- Al2PAs (Cm): HSE06@PBE calculated lowest direct bandgap 2.434 eV
- trigonal Se (P3221): DFT (LDA) (remark: doubtful: it relaxed to a cell whose proportions differ from the given one's by over 8%) calculated lowest direct bandgap 0.232 eV [expt.: smallest direct gap = 1.95 eV (at an unstated temperature)]
- strontium aluminum hafnium oxide (SrAl6HfO12) (C2), biaxially strained by +1.5% in the (001) plane: DFT (PBE) calculated lowest direct bandgap 3.377 eV
- LiHTa2O6 (R3), at 10 GPa: DFT (r2SCAN) calculated lowest direct bandgap 4.247 eV